Calculations on cubic zirconium platinum silicide ZrPtSi (F-43m) with GW (G0W0 from PBE) yield a calculated bandgap of 1.8 eV.
With PBE+D3(BJ), we obtain for monoclinic hafnium platinum sulfide HfPtS4 (P2/m) (-3% uniaxial deformation along [001]) a d_max from Pt to its first coordination shell of 2.433 Å and a mean transverse normal strain of 0.653 %.
Calculations on rock-salt KF with LDA yield a bulk modulus of 46 GPa. When KF (Fm-3m) is measured, the bulk modulus is 30.5 GPa.
With PET-OMat-S (machine-learned potential), we obtain for rhombohedral CrNbCN (R3m) (remark: without LO-TO splitting) an ω_max(Γ) of 645 1/cm.
With PBE, we obtain for rhombohedral Zn2SnGeO6 (R3) a cell volume per atom of 11 Å³ per atom.
Calculations on orthorhombic PbMgSSe (Pmm2) with PET-MAD-S 1.6 (machine-learned potential) yield a cell volume per atom of 26 Å³ per atom.
With LDA, we obtain for RbLiTa2O6 (R3m) (remark: doubtful: it includes the strain energy of another functional's geometry) an E_form of -2.9 eV/atom.
Calculations on trigonal LaTiSO6 (P312) with MACE-MPA-0 (machine-learned potential) yield a cell volume per atom of 12 Å³ per atom.
Calculations on cubic perovskite CaSnO3 with PBE0 yield a calculated E_g^dir of 5.232 eV.
Calculations on trigonal Zn2Cd2Se3Te (P3m1) with SevenNet-0 (machine-learned potential) (remark: without LO-TO splitting) yield an ω_max(Γ) of 199 1/cm.
With PBEsol, we obtain for monoclinic Ge2ScSbTe5 (Cm) a calculated bandgap of 0.2 eV.
Calculations on tetragonal lead titanium tin oxide Pb3Ti2SnO9 (P4/mmm) (at 6 gigapascals) with PBEsol yield a cell volume per atom of 12 Å³ per atom.
Calculations on rhombohedral SnGePb8 (R3m) with PBE yield a near-Fermi-level density of states (DOS, window half-width ≈ 0.2 eV) of 0.297 states/eV per atom.
Calculations on trigonal niobium molybdenum nitride NbMo7N8 (P3m1) with PBEsol yield a near-Fermi-level density of states (DOS, window half-width ≈ 0.4 eV) of 0.436 states/eV per atom.
Calculations on cubic intermetallic ZrZn3 (Pm-3m) with r2SCAN+rVV10 yield a cell volume per atom of 16 Å³ per atom.
Calculations on hexagonal diamond Si (P63/mmc) (-2.25% biaxial strain in the (0001) plane, other dimensions held) with HSE06@PBE yield a calculated bandgap of 0.9 eV. As measured, unstrained Si (4H, P63/mmc) has an optical gap of 1.2 eV (single crystal).
Calculations on a sheet of PdTa2S3Se3 (+4.8% uniaxial strain in its plane, at right angles to a shortest lattice vector, other dimensions held) with PBEsol yield a calculated bandgap of 0.0 eV.
With SevenNet-l3i5 (machine-learned potential), we obtain for hexagonal gadolinium cobalt boride GdCo3B2 (P6/mmm) (-3% uniaxial deformation along [0001]) a cell volume per atom of 11 Å³ per atom. In experiments on unstrained GdCo3B2 (P6/mmm), the volume is 11.29 Å³/atom (diffraction).
With PBE, we obtain for tetragonal lanthanum cobalt aluminum oxide La2CoAlO6 (P4/mmm) a cell volume per atom of 11 Å³ per atom.
With WC, we obtain for trigonal magnesium zinc sulfide MgZn2S3 (P3m1) a m_h* (harmonic average over directions) of 0.433 m₀.
With PBEsol, we obtain for orthorhombic W2GeSi3 (Amm2) ((001)-plane biaxial strain: -2.25%) a near-Fermi-level density of states (DOS, window half-width ≈ 0.2 eV) of 0.137 states/eV per atom, a strain energy per atom of 23.38 meV atom⁻¹ and an average in-plane stress (σ_xx + σ_yy)/2 (tensile > 0) of -12.31 GPa.
With PBE, we obtain for a 2D slab of Bi2Te2S a calculated E_g^dir of 1.308 eV.
With PET-OMat-S (machine-learned potential), we obtain for tetragonal Mn6SiSnC2 (P4/mmm) a cell volume per atom of 11 Å³ per atom.
With LDA, we obtain for tetragonal Na2Ti2Sb2O (I4/mmm) ((110)-plane biaxial strain: +2.4%) a net magnetic moment μ of 0.0 μB per atom.
Calculations on rhombohedral Sn3Ge2C9 (R3m) (at 1.5 gigapascals) with rev-vdW-DF2 yield a cell volume per atom of 12 Å³ per atom.
With PET-MAD-S 1.6 (machine-learned potential), we obtain for tetragonal intermetallic ZrAuPb2 (P4/nmm) an elastic constant C44 of 17.37 GPa.
With HSE06@PBE, we obtain for tetragonal magnesium tin oxide MgSn3O4 (P4mm) a calculated E_g^dir of 2.426 eV.
With LDA, we obtain for tetragonal hafnium zirconium platinum boride HfZrPt6B (P4mm) a near-Fermi-level density of states (DOS, window half-width ≈ 0.2 eV) of 0.304 states/eV per atom.
With LDA (VWN), we obtain for MgCdZnO3 (P3m1) (-2% biaxial strain in the (0001) plane) a m_h* (harmonic average over directions) of 1.015 m₀.
Calculations on rhombohedral lithium tantalum niobium oxide Li2TaNbO6 (R3) (-0.75% uniaxial deformation along [0001]) with PBEsol yield an a-axis length of 5.149 Å, a lattice parameter c of 13.69 Å, a mass density of 6.081 g/cm3, a mean distance to the closest neighbouring atom of 1.932 Å, a d_min(Nb–first shell) of 1.899 Å and a d_max from Nb to its first coordination shell of 2.079 Å.
Calculations on Mo2Se3Te (P3m1) (-2.4% uniaxial strain along [11-20]) with HSE06 yield a calculated E_g^dir of 1.651 eV. In the lab, Mo2Se3Te (alloy, P63/mmc) shows an optical gap of 1.42 eV (1 layer, photoluminescence peak).
Calculations on hexagonal hafnium bismuth antimonide Hf6BiSb (P-6m2) with PBE yield a near-Fermi-level density of states (DOS, window half-width ≈ 0.2 eV) of 1.222 states/eV per atom.